Computed values

We ran BLYP on Ti2CoCu [P4/mmm] (+4.5% shear strain between [100] and [001]) (remark: doubtful) and found that its largest atomic spin magnetic moment is 0.155 Bohr magnetons. We ran PBE on ZrAl3-type MnPd$_3$ (spins alternating (100) planes) and found that its largest atomic spin magnetic moment is 3.933 Bohr magnetons and its total energy relative to the ferromagnetically initialized calculation is -63.12 meV per Mn atom. Measurements on MnPd3 (tetragonal, I4/mmm) find an ordered moment of 4.1 μB (for Mn, 77 K). When vanadium(IV) oxide [Pnma] is calculated with PBEsol+U, the largest atomic spin magnetic moment is 1.058 Bohr magnetons. We ran PBE+U on SrLa2MnO5 [I4/mcm] and found that its largest atomic spin magnetic moment is 4.440 Bohr magnetons. When alpha-manganese monosulfide [Fm-3m] (at 12 GPa) is calculated with HSEsol (remark: not the ground state), the largest atomic spin magnetic moment is 4.351 Bohr magnetons. In experiments on MnS (α, Fm-3m) at ambient pressure, the ordered moment is 5 μB (for Mn, 4.2 K). When rubidium nickel trichloride [P6$_3$/mmc] (-3% biaxial strain in the (0001) plane, other dimensions held) is calculated with HSE06, the largest atomic spin magnetic moment is 1.617 Bohr magnetons. Measurements on unstrained RbNiCl3 (P63/mmc) find an ordered moment of 1.2 μB (for Ni, neutron diffraction). We ran PBE+U on Sr2Y2Ni4O11 [Cmmm] and found that its largest atomic spin magnetic moment is 1.370 Bohr magnetons. We ran PBE+U on La$_2$NiSnO$_6$ [P2$_1$/c] and found that its largest atomic spin magnetic moment is 1.732 Bohr magnetons. We ran PBE on FeCuB [Fdd2] and found that its largest atomic spin magnetic moment is 0.680 Bohr magnetons. We ran PBEsol on VZr [Pm-3m] (-1.2% uniaxial strain along [001]) and found that its largest atomic spin magnetic moment is 1.637 Bohr magnetons, its strain energy is 0.683 meV per atom and its uniaxial normal stress (compression negative) is -0.975 GPa. When Ba2LaRuO6 [P-1] is calculated with PBE0, the largest atomic spin magnetic moment is 1.718 Bohr magnetons. In experiments on it, the ordered moment is 1.96 μB (powder, for Ru, neutron diffraction). We ran PBE on V$_5$BGe$_3$ [P6$_3$/mcm] and found that its largest atomic spin magnetic moment is 0.000 Bohr magnetons.